DFT results

With PBE+D3, we obtain for InTe (No. 160) a volume per atom of 36 Å³/atom. When InTe (Fm-3m) is measured, the volume is 29.22 Å³/atom (diffraction).
Calculations on C40 TaSi2 (P6422) with PBEsol yield a volume per atom of 14 Å³/atom. Measurements on TaSi2 (P6422) find a volume of 14.47 Å³/atom (diffraction).